Simulation summary

formula & symmetry & case & experiment & functional & remark & result \\
\hline
LiYS2 & I41/amd & - & - & DFT-r2SCAN & - & formation enthalpy -2.15 eV per atom \\
Ca8Sb5Te & I-4 & Pb dopant on a Sb site (site 1 of 2), site fraction 1/10 & - & BEEF-vdW & doubtful: the average over energy may be far from the value at the Fermi level itself, and can even change the other way & density of states within about 0.4 eV of the Fermi energy 0.353 states/eV per atom \\
MnC2N2S2 & P-1 & neutral N-on-C antisite, 28-atom cell & undoped MnC2N2S2 (C2/m): band gap 4.2 eV (powder, diffuse reflectance) & DD-RSH-CAM & - & theoretical maximum bandgap in the neighbourhood of the Fermi energy 2.570 eV; theoretical energy of the lowest unoccupied state relative to the highest occupied state 2.570 eV; net magnetic moment of the simulation cell (spin only) 1 μ_B; maximum site-projected spin moment 4.626 μ_B \\
Cd3Hg2S3Se2 & C2 & - & - & DFT-r2SCAN & - & theoretical VBM–CBM gap 0.60 eV \\